Simulation summary

1. NbCo2Al [P4/mmm]: PBEsol (remark: without LO-TO splitting) top zone-centre optical mode 350 cm^-1
2. Be [No. 194], +1.5% biaxial strain in the (10-10) plane, other dimensions held: MACE-MPA-0 (machine-learned potential) strain energy 4.308 meV per atom, mean in-plane stress σ∥ (positive = tensile) 5.587 GPa
3. C14 SrMg2 [P63/mmc]: PET-OMAD-S (machine-learned potential) V/N 30.4 Å3/atom [lab value: volume 31.40 Å³/atom (diffraction)]
4. Sc3AlN [Pm-3m]: LDA formation energy from the elements -1.28 eV per atom